Calculated properties

DFT-r2SCAN run on NiAs-type iron monoantimonide (P6_3/mmc) finished: net magnetic moment = 0.00 μB per atom
DFT-PBE run on MoSi2-type Ni2Ta, (110) surface, non-spin-polarized finished: surface energy = 2.12 J/m²
DFT-r2SCAN run on TlTeF5 (Pbcm) finished: net magnetic moment = 0.00 μB per atom
DFT-r2SCAN run on cubic strontium fluoride finished: volume = 16.2 Å³ per atom [measured: volume = 15.54 Å³/atom (diffraction)]
VASP (PBE, rigid bands) run on thin H–Ge1Si2–H layer compressed by 1% and carrying 1.5×10¹³ excess electrons per square centimeter finished: Stark shift of the gap = 90 meV, gate voltage = 2.12 V, capacitance-equivalent thickness = 1.70 nm
DFT-r2SCAN run on Bi2Ga5Zr2Hf (I4/mmm) finished: net magnetic moment = 0.00 μB per atom
Our DFT code (PBEsol) run on Si: silicon with 1 As added and 3 Si removed, in charge state −2, structure 96ac90 finished: energy from the start = -0.51 eV
r2SCAN+rVV10 run on CdBiLiCl6 (R3) finished: net magnetic moment = 0.00 μB per atom
r2SCAN+rVV10 run on In2Ba3N2 (Cmcm), (112) surface finished: surface energy = 0.55 J/m²
DFT-r2SCAN run on CaTaB4 (P6/mmm) finished: net magnetic moment = 0.00 μB per atom
DFT-r2SCAN run on In3Ag2CuY3 (P-62m) finished: formation energy = -0.52 eV per atom
B3LYP-D3(BJ) energies with OrbMol vibrations in transition-state theory run on trimethylmethoxysilane at a temperature of 350 °C finished: log10 of the selectivity for oxide = 2.39
DFT-r2SCAN run on Ir5Gd (P6/mmm) finished: formation energy = -0.29 eV per atom
DFT-PBE run on Rh6Ge4Bi (P-6m2) finished: net magnetic moment = 0.00 μB per atom
DFT-PBE run on Mo2KP2 (I4/mmm) finished: density = 4.57 g/cm³, cohesive energy = 4.49 eV/atom, states at Fermi level = 0.20 per eV per atom
DFT-r2SCAN run on SmNiBi2 (P4/nmm) finished: volume = 30.3 Å³ per atom